Computed values

Calculations on tetragonal Cu3Sr2O4Br2 (I4/mmm) with PW91 (remark: doubtful) yield a V/N of 19 Å^3/atom. When it is measured, the volume is 18.22 Å³/atom (diffraction). With DFT (r2SCAN), we obtain for monoclinic Zr6CN5 (P2/m) a V/N of 12 Å^3/atom. With DFT (PBEsol), we obtain for tetragonal Cs2PdBr4 (cesium palladium bromide) (P4/mmm) a V/N of 41 Å^3/atom. With rev-vdW-DF2, we obtain for trigonal Ge2As2Te5 (P-3m1) (-3% equibiaxial strain in (0001)) a V/N of 27 Å^3/atom. Calculations on rhombohedral ordered Mg0.5Cd0.5Te (R3m) with PBE+D3(BJ) yield a V/N of 34 Å^3/atom. Calculations on cubic ZrPbO3 (Pm-3m) with DFT (PBE) (remark: doubtful) yield a V/N of 15 Å^3/atom. As measured, ZrPbO3 (Pbam) has a volume of 14.25 Å³/atom (300 K, diffraction). With PBE+D3, we obtain for rhombohedral BiSb3Te6 (R3m) (-1.2% uniaxial deformation along [1-100]) a V/N of 33 Å^3/atom. Calculations on rhombohedral InBN2 (R3m) with DFT (PBE) yield a V/N of 11 Å^3/atom. Calculations on hexagonal ReTiS2Se2 (P-6m2) with PBE+D3(BJ) yield a V/N of 18 Å^3/atom. Calculations on Ho (P63/mmc) with DFT (PBE) yield a V/N of 34 Å^3/atom. Measurements on Ho (P63/mmc) find a volume of 31.12 Å³/atom (diffraction). Calculations on monoclinic AlTaO4 (aluminum tantalum oxide) (C2/m) (-3% equibiaxial strain in (001)) with DFT (PBEsol) yield a V/N of 11 Å^3/atom. In experiments on unstrained AlTaO4 (C2/m), the volume is 11.73 Å³/atom (diffraction). With PET-MAD-S 1.6+D3(BJ) (machine-learned potential), we obtain for cubic ZrPtGe (zirconium platinum germanide) (F-43m) a V/N of 19 Å^3/atom. In the lab, ZrPtGe (Pnma) shows a volume of 16.91 Å³/atom (295 K, diffraction).